{"formula": "InNbO4", "sg": "P2/c", "case": "Si substituting for In, 1 in 4", "xc": "DFT-LDA", "calculated max. energy gap near E_F [eV]": 2.996, "calculated HOMO-LUMO energy gap ΔE_HL [eV]": 0.000}
{"formula": "TiMnTe4", "sg": "P-3m1", "case": "Nb_Ti, 1 out of 4", "xc": "r2SCAN+rVV10", "remark": "doubtful", "net μ_spin per cell [μB]": 12.41}
{"formula": "ScAu5", "sg": "P-62m", "case": "(10-10)-oriented surface, slab thickness = 13.0 Å", "xc": "WC", "density of states N(E) averaged over approximately E_F ± 0.2 eV [states/eV per atom]": 0.446}
{"formula": "B3P2Sb", "sg": "P3m1", "case": "neutral B vacancy (site 5 of 6), 48-atom cell", "xc": "OFR2", "remark": "doubtful", "net μ_spin per cell [μB]": 0.250, "max. atomic spin moment m_s [μB]": 0.061}
{"formula": "Au4AgCu2Sn5", "sg": "P3m1", "case": "V_Sn[0] (site 4 of 5), 36 atoms/cell", "xc": "HSE", "remark": "doubtful", "density of states N(E) averaged over approximately E_F ± 0.4 eV [states/eV per atom]": 0.312}
{"formula": "Sc3Pd2", "sg": "P4/mmm", "xc": "GGA-PBEsol", "density of states N(E) averaged over approximately E_F ± 0.2 eV [states/eV per atom]": 1.038, "Hill shear modulus [GPa]": 40.24, "Hill-averaged Young's modulus [GPa]": 105.7, "single-crystal elastic constant C11 [GPa]": 157.1, "single-crystal elastic constant C12 [GPa]": 71.83, "single-crystal elastic constant C13 [GPa]": 71.84}
{"formula": "ordered Sr0.375Ca0.625", "sg": "R-3m", "xc": "GGA-PBEsol", "volume per atom [Å³ per atom]": 44.6}
{"formula": "Hf2CN", "sg": "R3m", "case": "neutral C interstitial, 28-atom cell", "xc": "r²SCAN", "density of states N(E) averaged over approximately E_F ± 0.4 eV [states/eV per atom]": 0.270}
{"formula": "SrZnOTe", "sg": "Cmc21", "case": "(100) surface, 8.5 Å film", "xc": "HISS", "calculated bandgap energy [eV]": 3.55}
{"formula": "SrRuNiO6", "sg": "P312", "case": "(11-20)-oriented surface, slab thickness = 5.0 Å", "xc": "GGA-PBEsol", "conduction band minimum below the vacuum level [eV]": 5.80}
{"formula": "MoAsP", "sg": "P1", "xc": "TASK", "density of states N(E) averaged over approximately E_F ± 0.4 eV [states/eV per atom]": 0.173}
{"formula": "Fe7Co2", "sg": "P-3m1", "case": "(10-10)-oriented surface, slab thickness = 13.7 Å", "xc": "HSE", "calculated bandgap energy [eV]": 0.00}
{"formula": "Ca3Ir4Sn4", "sg": "I-43m", "case": "(001)-oriented surface, slab thickness = 8.0 Å", "xc": "r²SCAN", "density of states N(E) averaged over approximately E_F ± 0.2 eV [states/eV per atom]": 0.689}
{"formula": "MnRuBiP3", "sg": "Pm", "xc": "PBEsol+DMFT", "maximum long-time d-shell magnetic moment in the paramagnetic phase [μB]": 0.745, "maximum equal-time d-shell moment [μB]": 1.978, "quasiparticle mass enhancement factor m*/m_b": 1.523}
{"formula": "MgZrRhIn", "sg": "F-43m", "case": "(110)-oriented surface, slab thickness = 9.3 Å", "xc": "HSE", "remark": "doubtful: it includes the strain energy of another functional's geometry", "specific surface energy [J m-2]": 1.50}
{"formula": "Cd3Zn3TeS3Se2", "sg": "Cm", "case": "Se_i[0], 36 atoms/cell", "xc": "HSE", "calculated max. energy gap near E_F [eV]": 1.609, "calculated HOMO-LUMO energy gap ΔE_HL [eV]": 1.609}
{"formula": "Zr2TiGa2", "sg": "P4/mbm", "xc": "GGA-PBEsol", "bulk elastic modulus [GPa]": 123}
{"formula": "Ba2IrO4", "sg": "P4/mmm", "case": "Cl_O, 1 out of 16", "xc": "HSE", "remark": "not the ground state", "calculated max. energy gap near E_F [eV]": 1.729, "calculated HOMO-LUMO energy gap ΔE_HL [eV]": 1.729, "net μ_spin per cell [μB]": 11, "max. atomic spin moment m_s [μB]": 1.415, "lab value": "Ba2IrO4 (I4/mmm): band gap 0.11 eV (film, 295 K, optical absorption edge)"}
{"formula": "V4N3", "sg": "I4/mmm", "case": "(100)-oriented surface, slab thickness = 10.1 Å", "xc": "HISS", "remark": "doubtful: it includes the strain energy of another functional's geometry", "specific surface energy [J m-2]": 1.48}
{"formula": "Hf2Zr2SSe7", "sg": "P3m1", "case": "As substituting for Se (site 2 of 7), 1 in 28", "xc": "r2SCAN+D3(BJ)", "ΔE_sub [eV]": 2.36}
{"formula": "ordered SrCuSb0.25As0.75", "sg": "I4mm", "xc": "SevenNet-l3i5 (machine-learned potential)", "volume per atom [Å³ per atom]": 23.6}
{"formula": "FrNaH2", "sg": "P4/nmm", "xc": "DD-RSH-CAM", "calculated max. energy gap near E_F [eV]": 4.749, "calculated HOMO-LUMO energy gap ΔE_HL [eV]": 4.749}
{"formula": "galena (PbS)", "sg": "Fm-3m", "case": "Nb substituting for Pb, 1 in 16", "xc": "PBEsol+DMFT", "maximum long-time d-shell magnetic moment in the paramagnetic phase [μB]": 2.830, "maximum equal-time d-shell moment [μB]": 3.008}
{"formula": "Ti4Fe2As3", "case": "(010) film, about 11 Å thick ({10-10} on the underlying hexagonal axes), with Zr for the outermost Ti", "xc": "GGA-PBEsol", "calculated bandgap energy [eV]": 0.00}